Simulation summary

formula	symmetry	system	lab value	theory	remark	result
CuIr₂O₅	Pc	-	-	PET-OMat, harmonic, on a structure that the potential relaxed and DFT didn't	-	lowest Γ-point optical phonon frequency from a machine-learned potential (negative if imaginary) 12 1/cm; MLIP highest zone-center phonon frequency without the non-analytical correction 717 1/cm; minimum phonon frequency over cell-doubling q-points with a machine-learned interatomic potential (negative values denote imaginary frequencies) 4 1/cm; MLIP minimum phonon frequency ω_min (negative if imaginary, otherwise 0) 0 1/cm; phonon ω_max (MLIP) 731 1/cm; first moment of the normalised phonon DOS from a machine-learned potential 378 1/cm
TaPd₂Ge₃	Pmc2₁	-	-	r²SCAN	-	density 10.36 g/cm3; decomposition energy ΔEd (compound minus competing phases) 43 meV/atom; cohesive energy (E_coh) 4.98 eV per atom; N(EF) 0.33 per eV per atom
InPaO₄	P2/c	-	-	HSE	-	calculated Eg (direct) 4.89 eV
ZnPtO₂	Pmna	-	-	r²SCAN	-	formation enthalpy -1.0 eV per atom
LAO (LaAlO₃)	P1̄	-	LaAlO3 (R-3c): bulk modulus = 190 GPa	r²SCAN	-	bulk modulus K 111 GPa
GaCrO3	C2/m	-	-	r²SCAN+U	-	volume 11 Å3/atom
Y₂Zn₂TaN₅	P1	-	-	r²SCAN	-	calculated bandgap 1.2 eV
Hg2Se	P-3m1	start: HSE06	-	G₀W₀@HSE06 with spin-orbit coupling	-	energy margin of the class assignment at the G0W0 level 0.05 eV
(110)-oriented B2 RuGa surface	-	-	-	r²SCAN	-	γ_surf 1.9 J/m²
(310)-oriented Zn₂SnSb₂ surface	C2/m	-	-	r²SCAN+rVV10	-	γ_surf 0.6 J/m²
LiCa₁₂Ni₅Al₂O₂₄	R32	-	-	r²SCAN	-	density 4.10 g/cm3; decomposition energy ΔEd (compound minus competing phases) 42 meV/atom; cohesive energy (E_coh) 5.37 eV per atom; N(EF) 0.20 per eV per atom
La₂Pd₂S₅	C2/m	-	-	r²SCAN+rVV10	-	density 5.39 g/cm3; decomposition energy ΔEd (compound minus competing phases) 77 meV/atom; cohesive energy (E_coh) 5.18 eV per atom
InGeSi	Cmcm	-	-	r²SCAN	-	density 5.14 g/cm3; cohesive energy (E_coh) 3.62 eV per atom; N(EF) 0.18 per eV per atom
Fe₃CrO₆	Cm	-	-	r²SCAN+U	-	density 4.79 g/cm3; decomposition energy ΔEd (compound minus competing phases) 48 meV/atom
Ba₃B₁₉O₇	P2₁	-	-	r²SCAN	-	modulus of rigidity (G) 129 GPa; Young's modulus (Y) 301 GPa
MnO3	R-3c	-	-	r²SCAN	-	net magnetization 0.2 μB/atom
(011̄2)-oriented La₃RhSe₂ surface	P3̄m1	-	-	r²SCAN	-	vacuum work function 2.7 eV
AcAgAlNbO₆	R3	-	-	HSE	-	calculated Eg (direct) 4.07 eV
1T-germanium disulfide	P3̄m1	-	-	vdW-DF-cx	-	net magnetization 0.0 μB/atom
PbIn₂S₄	Cmcm	-	-	r²SCAN	-	net magnetization 0.0 μB/atom
Ba3SiO	Pnma	(120) surface	-	r²SCAN+rVV10	perhaps lowered by a distortion	γ_surf 0.7 J/m²
La₂YB₃N₆	P1̄	-	-	r²SCAN+rVV10	-	bulk modulus K 134 GPa
AgHg2InTe4	P-42m	(110) surface	-	r²SCAN+rVV10	-	γ_surf 0.3 J/m²
NiIr₃Sb₁₂	R3̄	-	-	r²SCAN	-	formation enthalpy -0.3 eV per atom